Calculated properties

| Formula | Space group | Functional | Mean atomic volume [Å3/atom] | experiment |
|---|---|---|---|---|
| Ca₃GeO | No. 74 | HISS | 21 | Ca3GeO (Pm-3m): volume = 21.14 Å³/atom (diffraction) |